Computed values

When Pb2Ba3 in #96 is calculated with PBE+D3(BJ), the mean atomic volume is 42.0 Å3/atom.
We ran r2SCAN on Ta3Mo2N5 in #166 (at 20 GPa) and found that its mean atomic volume is 9.9 Å3/atom.
We ran PBEsol on GaCr2C MAX phase (-1.5% uniaxial strain along [1-100]) and found that its mean lateral strain ε_lat is 0.356 %.
We ran PBE on cubic Cs3Sb (-3% uniaxial strain along [110], other dimensions held) and found that its ⟨d_NN⟩ is 3.955 Å, its smallest first-neighbour distance of cesium is 3.951 Å and its maximum first-shell Cs–neighbour separation r_max is 4.048 Å.
When Zn2PH in #187 is calculated with PBEsol, the formation enthalpy is 0.14 eV/atom.
When ZnHgS2 in #156 is calculated with PET-OMat-S (machine-learned potential), the formation enthalpy is -0.43 eV/atom.
We ran PBE on hexagonal-diamond Ge in P63/mmc (-1.2% biaxial strain in the (0001) plane) (remark: without LO-TO splitting) and found that its ω_max(Γ) is 286 cm-1. Measurements on unstrained Ge (4-layer polytype, P63/mmc) find a highest zone-centre phonon of 299 cm⁻¹ (powder, Raman).
When AlTaSe4 in P-6m2 is calculated with TPSS (remark: doubtful: it includes the strain energy of another functional's geometry), the formation enthalpy is -0.59 eV/atom.
When Mo2SSe3 in #156 (+3.6% uniaxial strain along [0001], other dimensions held) is calculated with PBE+D3(BJ), the m_e* is 0.70 m₀.
When Si2N2O in Cmc21 (+0.5% biaxial strain in the (001) plane) is calculated with PBE+D3(BJ), the hole conductivity effective mass (directional harmonic mean) is 2.201 m₀.
When Zn3NbLi4O8 in #166 is calculated with SevenNet-l3i5 (machine-learned potential), the bulk elastic modulus is 93 GPa.
We ran r2SCAN on SnZnO2 in P3m1 and found that its formation enthalpy is -1.23 eV/atom.
When L11 CuNi is calculated with PBEsol, the mean atomic volume is 10.8 Å3/atom.
We ran LDA on SnGeTe2 in #8 (+3.6% shear strain between [001] and [010]) (remark: doubtful: so small a gap may close between the k-points) and found that its computed band-gap energy is 0.05 eV.
When VNbN2 in #156 (+1% uniaxial strain along [1-100]) is calculated with vdW-DF-cx (remark: doubtful: the average over energy may be far from the value at the Fermi level itself, and can even change the other way), the N(E) within ~0.2 eV of E_F is 0.556 states/eV per atom.
When a 2D form of SnZrSe4 is calculated with PBE, the frequency of the lowest Γ-point optical mode (negative values denote imaginary frequencies) is 17.44 cm-1.